* PbBi2S4 in Pnma: r2SCAN+D3 a-axis length 11.876 Å, lattice parameter b 4.054 Å, c-axis lattice parameter 14.559 Å [expt.: a = 11.79, b = 4.1, c = 14.59 Å (diffraction, on the paper's own axes)]
* GdAg2 in I4/mmm: DFT (PBE) a-axis length 3.781 Å, c-axis lattice parameter 9.396 Å [expt.: a = 3.728, c = 9.296 Å (MoSi2 type, X-ray diffraction)]
* MnP-type IrSi in Pnma: revPBE+D3 a-axis length 5.525 Å, lattice parameter b 3.155 Å, c-axis lattice parameter 6.286 Å [expt.: a = 5.558, b = 3.211, c = 6.273 Å (diffraction, on the paper's own axes)]
* α-SnSe in Pnma: BLYP (remark: it relaxed far from the starting structure) a-axis length 13.567 Å, lattice parameter b 4.265 Å, c-axis lattice parameter 5.020 Å [expt.: a = 11.48 Å (orthorhombic Pnma, Pnma setting, powder X-ray diffraction, on the paper's own axes)]
* B2Bi2O7Zn in Pba2: rev-vdW-DF2 a-axis length 10.864 Å, lattice parameter b 10.997 Å, c-axis lattice parameter 4.926 Å [expt.: a = 10.823, b = 11.016, c = 4.884 Å (293 K, diffraction, on the paper's own axes)]
* Tm2S3 in Ia-3: BLYP a-axis length 12.731 Å [expt.: a = 12.449 Å (θ, Mn2O3 type)]
* BaF4Mn in Cmc21: r2SCAN meta-GGA a-axis length 4.244 Å, lattice parameter b 15.047 Å, c-axis lattice parameter 5.956 Å [expt.: a = 4.22, b = 15.1, c = 6 Å (255 K, diffraction, on the paper's own axes)]
* L12 CrPt3 in Pm-3m: DFT (PBE) a-axis length 3.914 Å [expt.: a = 3.874 Å (quoted Cr-Cr distance along the cube edge)]
* chalcopyrite CuGaS2 in I-42d: optB86b-vdW a-axis length 5.337 Å, c-axis lattice parameter 10.567 Å [expt.: a = 5.36 Å (298 K)]
* Re4Si7 in Cm: PBE0 a-axis length 23.090 Å, lattice parameter b 3.125 Å, c-axis lattice parameter 8.272 Å, angle β between lattice vectors a and c 92.83 °
* RbTi2(PO4)3 in R-3c: BLYP a-axis length 8.508 Å, c-axis lattice parameter 23.891 Å [expt.: a = 8.35, c = 23.43 Å (rhombohedral)]
* RbPb2Cl5 in P21/c: HSE06+D3 a-axis length 8.919 Å, lattice parameter b 7.897 Å, c-axis lattice parameter 12.445 Å, angle β between lattice vectors a and c 90.14 °
* FeO3Tb in Pnma: r2SCAN0 a-axis length 5.568 Å, lattice parameter b 7.592 Å, c-axis lattice parameter 5.275 Å [expt.: a = 5.602, b = 7.635, c = 5.326 Å (diffraction, on the paper's own axes)]
* LaTe3 in Cmcm: BLYP (remark: it relaxed far from the starting structure) a-axis length 4.545 Å, lattice parameter b 39.731 Å, c-axis lattice parameter 4.537 Å [expt.: a = 4.392, b = 26.245, c = 4.417 Å (powder XRD, on the paper's own axes)]
* Fe4O5 in Cmcm: revTPSS a-axis length 2.818 Å, lattice parameter b 9.894 Å, c-axis lattice parameter 12.544 Å [expt.: a = 2.896, b = 9.822, c = 12.581 Å (diffraction, on the paper's own axes)]
* In2Li2Se6Si in Cc: r2SCAN+D3 a-axis length 12.658 Å, lattice parameter b 7.351 Å, c-axis lattice parameter 12.604 Å, angle β between lattice vectors a and c 109.97 ° [expt.: a = 12.621, b = 7.379, c = 12.58 Å (single crystal, 296 K, single-crystal diffraction, on the paper's own axes)]
* Al4BaSe7 in Pc: r2SCAN meta-GGA a-axis length 7.696 Å, lattice parameter b 6.575 Å, c-axis lattice parameter 14.841 Å, angle β between lattice vectors a and c 121.03 °
* melonite (NiTe2): HSEsol a-axis length 3.821 Å, c-axis lattice parameter 5.203 Å [expt.: a = 3.843, c = 5.265 Å (melonite)]
* tetragonal TlSe in I4/mcm: revTPSS a-axis length 8.014 Å, c-axis lattice parameter 7.014 Å [expt.: a = 8.03, c = 7.014 Å]
* Bi4GeTe7 in P-3m1: RPBE (remark: it relaxed far from the starting structure) a-axis length 4.453 Å, c-axis lattice parameter 29.728 Å [expt.: a = 4.36, c = 23.92 Å (powder XRD)]
* B1 AgBr: BEEF-vdW a-axis length 5.941 Å [expt.: a = 5.76 Å]
* FeB-type SiZr: HSE06 hybrid DFT a-axis length 7.003 Å, lattice parameter b 3.780 Å, c-axis lattice parameter 5.284 Å [expt.: a = 6.993, b = 3.784, c = 5.3 Å (powder, Debye-Scherrer XRD, on the paper's own axes)]
* CeRu4P12 in Im-3: r2SCAN meta-GGA a-axis length 8.065 Å [expt.: a = 8.038 Å (X-ray diffraction)]
* ZnSb2O6 in P42/mnm: r2SCAN+D4 a-axis length 4.668 Å, c-axis lattice parameter 9.279 Å [expt.: a = 4.67, c = 9.26 Å (trirutile)]